{"formula": "delafossite CuFeO2", "sg": "R-3m", "measured": "volume = 11.41 Å³/atom (diffraction)", "xc": "r2SCAN", "average volume per atom [Å3/atom]": 11}
{"formula": "ordered Mg₀.₅Zn₀.₅Se", "sg": "No. 122", "xc": "r2SCAN", "average volume per atom [Å3/atom]": 24}
{"formula": "AgCuAl₂Se₄", "sg": "No. 38", "xc": "r²SCAN+D4", "average volume per atom [Å3/atom]": 23}
{"formula": "TiRuRhTl", "sg": "No. 216", "xc": "MS1", "average volume per atom [Å3/atom]": 16}
{"formula": "Bi2Si3O9", "sg": "P63/m", "case": "+2.4% uniaxial strain along [1-100]", "xc": "r2SCAN", "average volume per atom [Å3/atom]": 14}
{"formula": "LaNiO6Cl", "sg": "P312", "xc": "r²SCAN+rVV10", "remark": "not the ground state", "average volume per atom [Å3/atom]": 12}
{"formula": "ordered ScHf₂.₅Zr₀.₅N₄", "sg": "No. 139", "case": "external pressure of 4 GPa", "xc": "r2SCAN", "average volume per atom [Å3/atom]": 11}
{"formula": "PtAuNiGa", "sg": "No. 129", "xc": "MACE-MPA-0 (machine-learned potential)", "average volume per atom [Å3/atom]": 15}
{"formula": "Ca₃EuNi₄Ge₃", "sg": "No. 63", "xc": "PBE+U", "average volume per atom [Å3/atom]": 20}
{"formula": "ordered ZrFe₄Si₀.₅Ge₁.₅", "sg": "No. 38", "case": "in the ferromagnetic phase", "xc": "r2SCAN", "average volume per atom [Å3/atom]": 14}
{"formula": "Sn₃PtSSe₇", "sg": "No. 8", "xc": "r²SCAN+rVV10", "average volume per atom [Å3/atom]": 25}
{"formula": "Hf4BP3", "sg": "Pm-3m", "case": "at 3 GPa", "xc": "PET-OMAD-S (machine-learned potential)", "average volume per atom [Å3/atom]": 16}
{"formula": "Pd₂Pt₆In", "sg": "No. 44", "case": "+0.75% biaxial strain parallel to (100)", "xc": "SevenNet-l3i5 (machine-learned potential)", "average volume per atom [Å3/atom]": 16}
{"formula": "WRu6Si5", "sg": "Cmmm", "xc": "PBEsol", "average volume per atom [Å3/atom]": 13}
{"formula": "Ti₂Nb₃MoC₄", "sg": "No. 156", "xc": "PBEsol", "average volume per atom [Å3/atom]": 12}
{"formula": "ordered AlTe₀.₅Se₀.₅", "sg": "No. 186", "xc": "rev-vdW-DF2", "average volume per atom [Å3/atom]": 28}
{"formula": "C15 NbCr2", "sg": "Fd-3m", "measured": "volume = 14.13 Å³/atom (diffraction)", "xc": "mBEEF", "average volume per atom [Å3/atom]": 13}
{"formula": "NbCoCu₄", "sg": "No. 216", "xc": "HSEsol", "average volume per atom [Å3/atom]": 12}
{"formula": "ZnN", "sg": "No. 216", "xc": "rMS-RPBEl", "average volume per atom [Å3/atom]": 12}
{"formula": "CsRbCaH4", "sg": "Cmcm", "xc": "AM05", "average volume per atom [Å3/atom]": 22}
{"formula": "ordered Hg₀.₅Zn₀.₅Se", "sg": "No. 46", "xc": "HSE06", "average volume per atom [Å3/atom]": 26}
{"formula": "Au₂ZnSiSe₂Te₂", "sg": "No. 5", "xc": "PBEsol", "average volume per atom [Å3/atom]": 26}
{"formula": "Fe2Pd2Ni3", "sg": "C2/m", "case": "+0.8% biaxial strain in the (001) plane", "xc": "PET-OMat-S (machine-learned potential)", "average volume per atom [Å3/atom]": 12}
{"formula": "Cu₄Zn₅", "sg": "No. 139", "xc": "r2SCAN", "average volume per atom [Å3/atom]": 13}